We ran DD-PBE0 on chalcopyrite copper gallium ditelluride (under uniaxial strain of +1.5% in the [110] direction) and found that its calculated E_g is 0.81 eV. When unstrained CuGaTe2 (chalcopyrite, I-42d) is measured, the band gap is 1.2 eV (300 K). We ran r2SCAN+D3(BJ)-ATM on Mg3HfZr2Ir3Al3 (Imm2) and found that its atomic volume is 16.3 Å³ per atom. When rhombohedral Ti6CN5 (R32) is calculated with PET-OMat-S (machine-learned potential), the incompressibility is 246 GPa. We ran r2SCAN on LiNbO3-type ZnGeO3 (R3c) (-2% uniaxial strain along [11-20]) (remark: without LO-TO splitting) and found that its highest Γ-point phonon frequency is 763 1/cm. We ran optB88-vdW+U+SOC on tetragonal MnSrCs2I2Br4 (I4/mmm) and found that its net spin moment is 0.50 μB/atom. We ran PBEsol on CaHgBr2 (R-3m) and found that its minimum optical phonon frequency ω_min at the Γ point (imaginary modes negative) is 14.81 1/cm, its direction-averaged optical dielectric constant is 3.599, its direction-averaged n(0) is 1.897 and its birefringence Δn (n_e − n_o) is -0.056. We ran PBEsol on Ti4Mg3 (P6/mmm) (on the lattice of Ti4Al3) and found that its mean density of states in a window of roughly ±0.2 eV centred on E_F is 1.423 states/eV per atom. When β-zirconium monosilicide (Cmcm) is calculated with LDA, the mean density of states in a window of roughly ±0.2 eV centred on E_F is 0.272 states/eV per atom and the average v_F is 5.080 10⁵ m/s. When Ga2Al2P3Sb (Cm) is calculated with M06-2X, the calculated E_g is 3.46 eV. When Nb3WMo4 (P4/mmm) is calculated with r2SCAN, the resistivity ρ at 300 K is 5.0 μΩ-cm. When orthorhombic Al3GaInN5 (Imm2) is calculated with revTPSS (remark: doubtful), the hole effective mass (harmonic mean over directions) is 0.547 m_0. We ran OFR2 on Ag2RuBr6 (Fm-3m) (remark: not the ground state) and found that its atomic volume is 25.9 Å³ per atom. When monoclinic C4O6 (P2_1/c) (under an applied pressure of 2 GPa) is calculated with r2SCAN+D3(BJ), the atomic volume is 10.1 Å³ per atom. We ran r2SCAN on rhombohedral CuNiIrBa (R3m) (biaxial ε_∥ = +0.8%, (0001) plane) (remark: without LO-TO splitting) and found that its highest Γ-point phonon frequency is 230 1/cm. We ran PET-MAD-S 1.6 (machine-learned potential) on vanadium aluminium carbide MAX phase (under uniaxial strain of -1% in the [11-20] direction) and found that its strain energy is 1.147 meV atom⁻¹ and its σ (uniaxial, tension positive) is -3.095 GPa. When monoclinic V2MgBr6 (C2/m) is calculated with rVV10 (remark: not the ground state; doubtful), the hole effective mass (harmonic mean over directions) is 4.808 m_0. When trigonal Rb2CsAt3 (P-3m1) (biaxial ε_∥ = +1%, (0001) plane) is calculated with r2SCAN (remark: without LO-TO splitting), the highest Γ-point phonon frequency is 79 1/cm. We ran r2SCAN on tetragonal Os2YP2 (I4/mmm) and found that its density is 11.16 g cm⁻³, its mean NN distance is 2.506 angstrom, its lattice parameter a is 4.078 angstrom, its cell parameter along the c axis is 9.504 angstrom and its mean distance d_avg of the 4 nearest atoms from the Os site is 2.351 angstrom. When MoPtAl2 (P4/mmm) is calculated with LDA (remark: doubtful: differences from other cells or methods may come from unequal k-meshes, smearings or other settings), the minimum optical phonon frequency ω_min at the Γ point (imaginary modes negative) is 112.7 1/cm. When orthorhombic W2Ti2C3 (Imm2) is calculated with vdW-DF2, the mean density of states in a window of roughly ±0.2 eV centred on E_F is 0.426 states/eV per atom. When 2H-WS2 (P63/mmc) (-1% biaxial strain in the (0001) plane) is calculated with GFN1-xTB (tight binding) (remark: doubtful: it relaxed to a cell whose proportions differ from the given one's by over 8%), the atomic volume is 16.8 Å³ per atom. As measured, unstrained WS2 (P63/mmc) has a volume of 17.68 Å³/atom (diffraction). When orthorhombic AgW5 (Cmmm) (biaxial ε_∥ = -2%, (001) plane) is calculated with r2SCAN, the lattice parameter a is 4.461 angstrom, the lattice constant b is 9.143 angstrom, the cell parameter along the c axis is 4.653 angstrom, the density is 17.97 g cm⁻³, the mean NN distance is 2.673 angstrom and the minimum first-shell distance around W is 2.621 angstrom. We ran r2SCAN on orthorhombic ScSbO4 (Cmmm) and found that its electron effective mass m* is 0.36 m_0. We ran HSE06 on tetragonal Rh3IrCr4 (I4/mmm) and found that its transverse elastic wave velocity in the polycrystal is 3.937 km s⁻¹ and its Debye temperature from elastic constants is 561.6 K.